Task: estimate the rev-vdW-DF2 result for GeZnSSe (space group P-6m2).
Answer: calculated smallest direct gap 0.535 eV

Q: What does HSE06@PBE give for AlBN2 (space group Pmma)?
A: The calculated band gap is 3.52 eV.

Q: What does GFN1-xTB (tight binding) give for In$_5$Ga$_3$N$_8$ (space group P$\bar{4}$) (-0.5% (001) biaxial strain)?
A: The energy relative to the unstrained cell is 0.271 meV/atom and the mean in-plane stress, positive in tension is -0.576 GPa.

Task: estimate the DFT (PBEsol) result for Ba$_2$Fe$_2$OS$_2$F$_2$ (space group I4/mmm).
Answer: volume 17.4 Å³ per atom
When it is measured, the volume is 18.03 Å³/atom (diffraction).

Q: What does DFT (PBEsol) give for Na$_3$Cu$_5$O$_4$ (space group Cm) (-2.4% (001) biaxial strain, out-of-plane dimension fixed) (remark: doubtful)?
A: The mean in-plane stress, positive in tension is -3.826 GPa.

Task: estimate the PBE0@PBE result for Ge$_3$Si$_3$N$_8$ (space group C2) (-2.4% (010) biaxial strain).
Answer: calculated smallest direct gap 5.236 eV

Q: What does GW (G₀W₀@PBE) give for YScSi$_2$O$_7$ (space group C2) (+1.6% (100) biaxial strain)?
A: The calculated smallest direct gap is 7.776 eV.

Task: estimate the DFT (PBE) result for hafnium nitride (space group P6$_3$/mmc).
Answer: lattice constant a 3.149 Å, lattice constant c 5.652 Å, density 13.17 g/cm³ and mean distance to the nearest neighbour 2.303 Å
As measured, HfN (Fm-3m) has a density of 13840 kg/m³.

Task: estimate the DFT (PBEsol) result for a freestanding sheet of VSnTe$_4$.
Answer: work function 4.95 eV

Task: estimate the AM05 result for GeSi$_2$S$_6$ (space group C222).
Answer: hole mass (harmonic mean over directions) 1.113 m_e

Task: estimate the MACE-MPA-0 (machine-learned potential) result for SnSi$_2$Ge$_3$ (space group Imm2).
Answer: formation energy 0.06 eV per atom

Task: estimate the DFT (r2SCAN) result for rocksalt magnesium selenide (space group Fm$\bar{3}$m).
Answer: calculated smallest direct gap 3.448 eV
When MgSe (zincblende, F-43m) is measured, the band gap is 4.0 eV.

Task: estimate the DFT (PBE) result for InBN$_2$ (space group R3m).
Answer: density 5.923 g/cm³, mean distance to the nearest neighbour 1.713 Å, lattice constant a 3.091 Å, lattice constant c 15.61 Å and mean distance from the In site to its 4 nearest neighbours 2.099 Å

Task: estimate the DFT (PBEsol) result for hafnium oxide (space group P4$_2$/nmc) (-3.6% (001) biaxial strain).
Answer: strain normal to the (001) plane 1.992 %

Q: What does DFT-LDA give for MoSnS$_3$Se (space group P3m1)?
A: The calculated band gap is 0.00 eV.

Q: What does PET-OMat-S (machine-learned potential) give for PtNi$_3$GeSi$_3$ (space group Pm) (applied [010]–[100] shear of +4.5%)?
A: The energy relative to the unstrained cell is 7.590 meV/atom and the shear stress is 4.067 GPa.

Task: estimate the DFT (PBE) result for InSc$_2$N$_3$ (space group I4/mmm) (with the lattice vectors of YSc$_2$N$_3$).
Answer: elastic constant C33 243.8 GPa, elastic constant C44 127.6 GPa, Poisson's ratio (Hill average) 0.215, longitudinal speed of sound in a polycrystal 7.227 km/s, transverse speed of sound in a polycrystal 4.355 km/s and elastic Debye temperature 614.5 K

Task: estimate the LDA (VWN)+SOC result for a freestanding sheet of WPtSe$_4$.
Answer: density of states within about 0.2 eV of the Fermi level 0.519 states/eV per atom

Task: estimate the DFT (r2SCAN) result for fcc iron (remark: not the ground state).
Answer: net magnetic moment 2.72 μB per atom
Measurements on Fe (fcc, Fm-3m) find a saturation moment per atom of 2.5 μB (film, metastable fcc, epitaxial, high-spin, lattice constant 3.65 A).

Q: What does WC give for zinc-blende SiGe (space group F-43m) (-1.5% biaxial strain in the (001) plane)?
A: The energy relative to the unstrained cell is 4.673 meV/atom and the mean in-plane stress, positive in tension is -2.397 GPa.

Task: estimate the hybrid DFT (HSE06) result for Hf$_3$SnO$_8$ (space group Amm2).
Answer: calculated smallest direct gap 4.741 eV

Q: What does DFT (PBEsol) give for MgHgSe2 (space group R3m) (+2% biaxial strain in the (10-10) plane)?
A: The volume is 28.6 Å³ per atom.

Q: What does DFT (PBEsol) give for Ta$_3$Nb$_3$Pb$_2$ (space group R32) (+1.2% (0001) biaxial strain)?
A: The density of states within about 0.2 eV of the Fermi level is 1.034 states/eV per atom.

Task: estimate the MACE-MPA-0 (machine-learned potential) result for ScInGa$_2$O$_6$ (space group R3) (+1.6% (0001) biaxial strain).
Answer: energy relative to the unstrained cell 6.216 meV/atom and mean in-plane stress, positive in tension 5.456 GPa

Task: estimate the DFT (r2SCAN) result for A15 V$_3$As (space group Pm$\bar{3}$n) (+1.5% (110) biaxial strain).
Answer: calculated band gap 0.00 eV
As measured, unstrained V3As (A15, Pm-3n) has a band gap of 0 eV (a metal, no gap).

Task: estimate the DFT (r2SCAN) result for rocksalt silver chloride (space group Fm$\bar{3}$m) (+3% [001] uniaxial strain, lateral dimensions fixed) (remark: without LO-TO splitting).
Answer: highest zone-center phonon frequency 115 cm⁻¹
Measurements on unstrained AgCl (Fm-3m) find a highest zone-centre phonon of 105 cm⁻¹ (290 K, far-infrared reflection).

Task: estimate the DFT (PBE) result for MnCoNi$_6$ (space group P4/mmm) (-1.5% strain applied along the [001] axis).
Answer: mean transverse strain 0.555 %

Task: estimate the DFT-LDA result for Ba$_2$ZrTiO$_6$ (space group Fm$\bar{3}$m) (-1.5% [110] uniaxial strain, lateral dimensions fixed).
Answer: energy relative to the unstrained cell 3.334 meV/atom and uniaxial stress, positive in tension -5.220 GPa

Q: What does PET-OMat-S (machine-learned potential) give for M'-dysprosium tantalate (+1% (010) biaxial strain)?
A: The volume is 12.7 Å³ per atom.
When unstrained DyTaO4 (P2/c) is measured, the volume is 12.36 Å³/atom (diffraction).

Q: What does r2SCAN+D3(BJ) give for rocksalt strontium oxide (space group Fm$\bar{3}$m)?
A: The volume is 17.1 Å³ per atom.
In experiments on it, the volume is 17.19 Å³/atom (298 K, diffraction).

Q: What does DFT (PBEsol) give for defect chalcopyrite mercury gallium selenide (-1.5% strain applied along the [001] axis)?
A: The lattice constant a is 5.763 Å, the lattice constant c is 10.65 Å, the density is 6.159 g/cm³, the mean distance to the nearest neighbour is 2.456 Å, the shortest distance from Ga to its first shell of neighbours is 2.422 Å and the longest distance from Ga to its first shell of neighbours is 2.427 Å.
As measured, unstrained HgGa2Se4 (defect chalcopyrite, I-4) has a = 5.715, c = 10.78 Å (298 K) and a density of 6.18 g/cm³.

Q: What does PET-OMat-S (machine-learned potential) give for Sc$_4$InN$_5$ (space group C2/m) (+1% strain applied along the [100] axis)?
A: The energy relative to the unstrained cell is 1.231 meV/atom and the uniaxial stress, positive in tension is 3.338 GPa.